Computed values

According to r2SCAN meta-GGA, CdGeIn₄O₈ [No. 160] has a directional harmonic mean hole mass ⟨1/mh*⟩⁻¹ of 1.831 m0, an arithmetic mean of the Voigt and Reuss shear moduli of 24.40 GPa, a Hill Young's modulus EH of 68.31 GPa, a c11 of 204.2 GPa and a c12 of 114.5 GPa.
According to PET-MAD-S 1.6 (machine-learned potential), HfWAu₈ [No. 65] has a cell volume per atom of 17.7 Å³/atom.
At the DFT (PBEsol) level, Zr3PdPt2Zn3In3 [Imm2] (remark: without LO-TO splitting) shows a highest phonon wavenumber at q = 0 (without LO–TO splitting) of 206 cm-1.
At the HSE06 hybrid DFT level, Y₂NiZn [No. 225] (remark: doubtful: it includes the strain energy of another functional's geometry) shows a ΔEf of -0.35 eV/atom.
At the HISS+SOC level, Mg₄RhAg [No. 123] shows a computed bandgap energy of 0.00 eV.
At the r2SCAN meta-GGA level, InB4PSb2As2 [P1] shows a cell volume per atom of 17.2 Å³/atom.
According to HSE06 hybrid DFT, InGaNAs [R3m] (-2% biaxial strain in the (0001) plane) has a cell volume per atom of 18.5 Å³/atom.
At the CHGNet 0.3.0 (machine-learned potential) level, Co₅Pd [No. 164] (at 15 GPa) shows a cell volume per atom of 10.9 Å³/atom.
According to HISS, AuAlSe2 [I-42d] has a computed bandgap energy of 1.58 eV.
According to r2SCAN meta-GGA, K₅LiO₂Po [No. 123] has a cell volume per atom of 29.4 Å³/atom.
At the MACE-MPA-0 (machine-learned potential) level, D022 TaAl₃ (under biaxial strain of +2% in the (001) plane) shows a cell volume per atom of 15.8 Å³/atom. In experiments on unstrained TaAl3 (I4/mmm), the volume is 15.75 Å³/atom (293 K, diffraction).
According to HSE06 hybrid DFT, LiAu [No. 129] (SL with (m, n) = (2, 2)) has a density of states within about 0.4 eV of the Fermi energy of 0.170 states/eV per atom.